| compound | space group | system | functional | remark | result | observed |
|---|---|---|---|---|---|---|
| Cu16InLa15O16S16 | I4mm | - | r²SCAN | - | formation energy -2.2 eV/atom | - |
| Be3CdS4 | I-42m | - | r²SCAN+rVV10 | - | formation energy -1.1 eV/atom | - |
| HfInO5Sc(102) surface | Pnma | - | r²SCAN | - | surface formation energy 0.9 J/m² | - |
| HfN5Sc2Y2 | R-3m | - | PBEsol | - | density ρ 6.94 g/cm³; energy relative to competing phases 48 meV atom⁻¹; density of states at the Fermi level 0.13 per eV per atom | - |
| Al3PSe3 | Cmc21 | - | r²SCAN | - | atomic volume 24 Å^3/atom | - |
| Cu2S4ScY | P2/m | - | DD-r²SCANH with spin-orbit coupling | - | calculated E_gap 2.1 eV | - |
| HfZrO4 | P-4m2 | - | HSE06 | - | calculated direct gap E_g^dir 6.06 eV | - |
| ZrMoN2 | P63/mmc | - | r²SCAN | - | net spin moment 0.0 μB per atom | - |
| Mg2ScSi2 | P4/mbm | - | r²SCAN | - | bulk elastic modulus 74 GPa | - |
| Cs3Cu6Ti2ReTe4Se8 | P1 | - | HSE06 | - | calculated E_gap 0.5 eV | - |
| BeCaF4O4SSr | I-4m2 | - | a hybrid's calculation of manganese's light (HSE06 ΔSCF on r²SCAN+U's structure, scaled to measurement) | - | Mn²⁺ photoluminescence (PL) energy 2.69 eV | - |
| Cs4Zr5O12 | P-3m1 | (0001) surface | r²SCAN+rVV10 | - | surface formation energy 0.4 J/m² | - |
| Ge3Hf4Ta | I4/mcm | - | PBEsol | - | bulk elastic modulus 155 GPa | - |
| Ruddlesden-Popper Ba2SnO4 | I4/mmm | - | r²SCAN | - | formation energy -2.6 eV/atom | - |
| Ca2FeLi4O8Si | P-42m | - | r²SCAN+U | the magnetic order is undecided | net spin moment 0.2 μB per atom | - |
| Rb5Ba3WSb3O16 | P1 | - | r²SCAN | - | calculated E_gap 3.7 eV | - |
| B3BrH12Na4(100) surface | P-42m | - | r²SCAN+rVV10 | - | IE (semilocal DFT) 7.03 eV; E_vac − E_CBM (semilocal DFT) 0.57 eV | - |
| SnSe2 | P63mc | - | r²SCAN+rVV10 | - | density ρ 5.82 g/cm³; energy relative to competing phases 53 meV atom⁻¹; E_coh per atom 3.32 eV/atom | SnSe2 (P-3m1): cohesive energy 3.03 eV per atom (heats of formation); SnSe2 (trigonal, P-3m1): density 6.01 g/cm³ |
| KLaTe2 | R-3m | - | HSE06 | - | calculated direct gap E_g^dir 2.81 eV; calculated electronic band gap E_g with SOC included 1.91 eV | - |
| Ge2Ru2Th(103) surface | I4/mmm | - | r²SCAN | - | surface formation energy 1.5 J/m² | - |
| Mn2O6SbSc | C2/c | - | r²SCAN+U | - | formation energy -2.4 eV/atom | - |
| Na2O3Si | Cc | - | r²SCAN | - | calculated E_gap 4.6 eV | - |
| HfAu | P4/nmm | (001) surface, slab: large | r²SCAN | - | H adsorption energy (r2SCAN) -0.06 eV | - |
| BiHf6N2 | C2221 | - | r²SCAN | - | bulk elastic modulus 152 GPa | - |